Computed values

orthorhombic Mg2CoRuP2 in Ibam, orthorhombic was studied in r2SCAN, where its ρ × λ (worst axis) equals 27.3 ×10⁻¹⁶ Ω m².
CuN4S4Cl2 in Pnma was studied in r2SCAN+rVV10, where its electric field gradient Vzz at Cu equals -14.3 ×10²¹ V/m², its Cu quadrupolar asymmetry parameter ηQ equals 0.03, its abs(CQ) for Cu equals 76.3 MHz and its highest NQR transition frequency for Cu equals 38.1 MHz.
orthorhombic ordered Zr0.5Ti0.5Si2 in Amm2, orthorhombic was studied in r2SCAN, where its bulk modulus K equals 133 GPa.
monoclinic YSbO4 in C2/c, monoclinic was studied in r2SCAN, where its band gap Eg neglecting spin-orbit coupling (r2SCAN) equals 3.06 eV.
monoclinic CuCdBr4 in P21/c, monoclinic was studied in r2SCAN+rVV10, where its DOS effective mass m*_DOS (holes) equals 3.6 mₑ, its 300 K effective density of valence-band states NV equals 1.7e+20 cm^-3 and its VB1–VB2 splitting in the spin channel of the VBM equals 0.00 eV.
Within r2SCAN, orthorhombic BaSn2O3 in Cmcm, orthorhombic is found to have a number of 2p electrons per oxygen atom in filled states of 5.1 and a mean energy of the filled oxygen 2p states measured from the valence band edge of -3.43 eV.
NbV2Ru3 in P4/mmm was studied in r2SCAN, where its atomic volume equals 14.2 Å^3/atom.
orthorhombic ZrTaAs in Pnma, orthorhombic was studied in r2SCAN, where its number of 4d electrons per zirconium atom in filled states equals 3.2, its band center ε_4d − EF of occupied Zr states equals -2.59 eV, its number of 5d electrons per tantalum atom in filled states equals 4.2, its band center ε_5d − EF of occupied Ta states equals -2.63 eV, its number of 4s electrons per arsenic atom in filled states equals 1.4 and its band center ε_4s − EF of occupied As states equals -12.68 eV.
monoclinic Cu2Cr3NbS8 in C2, monoclinic was studied in r2SCAN, where its Cu-3d N(EF) per eV per Cu atom equals 0.018, its Cr-3d N(EF) per eV per Cr atom equals 0.010, its Nb-4d N(EF) per eV per Nb atom equals 0.072 and its S-3p N(EF) per eV per S atom equals 0.012.
monoclinic FeNi8Pd3 in Pm, monoclinic was studied in r2SCAN, where its minimum Ni–Ni interatomic distance equals 2.38 Å, its minimum iron–nickel bond distance d_min equals 2.41 Å and its minimum nickel–palladium bond distance d_min equals 2.55 Å.
A15 Mo3Os was studied in r2SCAN, where its atomic volume equals 15.3 Å^3/atom. When Mo3Os (Pm-3n) is measured, the volume is 15.34 Å³/atom (diffraction).
Within r2SCAN+rVV10, orthorhombic CaAu2SnSe4 in I222, orthorhombic is found to have an electric field gradient Vzz at Se of -27.1 ×10²¹ V/m² and a Se quadrupolar asymmetry parameter ηQ of 0.81.
cubic gadolinium hexaboride in Pm-3m, cubic was studied in r2SCAN (remark: metallic, and in good metals electrons carry most of the heat), where its bulk modulus divided by modulus of rigidity equals 1.74, its compressional wave velocity equals 7.69 km/s, its S-wave velocity VS equals 4.39 km/s, its vm equals 4.88 km/s, its Debye temperature equals 677 K and its minimum lattice thermal conductivity equals 2.0 W m-1 K-1. In experiments on it, the Debye temperature is 745 K.
orthorhombic Hg2ZnO3 in Cmc21, orthorhombic was studied in r2SCAN, where its second-order elastic constant C11 equals 133 GPa, its second-order elastic constant C12 equals 124 GPa, its second-order elastic constant C13 equals 86.0 GPa, its second-order elastic constant C22 equals 155 GPa, its second-order elastic constant C23 equals 95.7 GPa and its second-order elastic constant C33 equals 118 GPa.
orthorhombic Sc11Ag4Zn9 in Cmmm, orthorhombic was studied in r2SCAN, where its ρ × λ (worst axis) equals 23.1 ×10⁻¹⁶ Ω m².
Within r2SCAN, rhombohedral Ti3Al2 in R-3m, rhombohedral is found to have a reflectivity at 450 nm of 53 %, a reflectivity at 550 nm of 53 %, a reflectivity at 633 nm of 53 % and a reflectivity at 650 nm of 54 %.